Computed values

At the r²SCAN level, LiZnPS₄ (I-4) shows a lattice parameter a of 5.760 Å, a cell parameter along the c axis of 8.975 Å, a crystal density of 2.583 g/cm^3 and a nearest-neighbor distance averaged over all atoms of 2.142 Å. Experiment gives it a = 5.738, c = 8.914 Å (diffraction).
According to r²SCAN, BaZnO₂ (Cmcm) has a formation energy of -2.26 eV/atom.
According to PBEsol, CaLaMg4 (Imm2) (on the lattice of CaLaIn4) has a density of states N(E) averaged over approximately E_F ± 0.2 eV of 1.117 states/eV per atom.
At the PBEsol level, Lu₂O₂S (P-3m1) (remark: without LO-TO splitting) shows a highest phonon wavenumber at q = 0 (without LO–TO splitting) of 479 cm-1.
At the r²SCAN level, CuAl2-type Ta₂Ni (-1% biaxial strain in the (100) plane) shows a lowest optical-branch frequency at the BZ center (negative for an imaginary mode) of 81.15 cm-1.
According to HSE06+D3(BJ), ordered ZrS₀.₅Te₁.₂₅Se₀.₂₅ (P1) (remark: doubtful: it includes the strain energy of another functional's geometry) has a mixing energy relative to Zr₂SSe₃ and Zr₂STe₃ in the Cm structure of 1.747 meV atom⁻¹.
At the PBEsol level, NbVAl₆ (P4/mmm) shows a bulk modulus B of 130 GPa.
At the r2SCAN+D3(BJ)-ATM level, ordered In₀.₅Ga₀.₅As₀.₅P₀.₅ (P-4m2) (+0.75% uniaxial strain along [001]) shows an average volume per atom of 24.0 Å³/atom.